r2SCANh predicts that SeO₂ (P4₂/mbc, no. 135) has a volume of 15.0 Å³/atom. Experiment gives SeO2 (P42/mbc) a volume of 14.75 Å³/atom (286 K, diffraction).
PBE+D3 predicts that GdB₆ (Pm3̄m, no. 221) has a volume of 9.7 Å³/atom. As measured, GdB6 (Pm-3m) has a volume of 9.93 Å³/atom (diffraction).
vdW-DF2 predicts that A-type Pr₂O₃ has a volume of 17.1 Å³/atom. Measurements on Pr2O3 (P321) find a volume of 15.40 Å³/atom (diffraction).
r2SCAN+D3 gives cubic NiCr₂O₄ (remark: D3 may have made this false) a volume of 10.2 Å³/atom. In the lab, it shows a volume of 10.24 Å³/atom (302 K, diffraction).
LAK predicts that La₃CuGeSe₇ (P6₃, no. 173) has a volume of 27.2 Å³/atom. When La3CuGeSe7 (P63) is measured, the volume is 25.46 Å³/atom (diffraction).
HSEsol gives ReO3-type ScF₃ a volume of 16.0 Å³/atom. In the lab, ScF3 (Pm-3m) shows a volume of 16.15 Å³/atom (300 K, diffraction).
BEEF-vdW predicts that ScCl₃ (R3̄, no. 148) has a volume of 28.2 Å³/atom. When it is measured, the volume is 26.11 Å³/atom (293 K, diffraction).
r2SCAN+rVV10 predicts that Sr₂Si₅N₈ (Pmn2₁, no. 31) has a volume of 12.1 Å³/atom.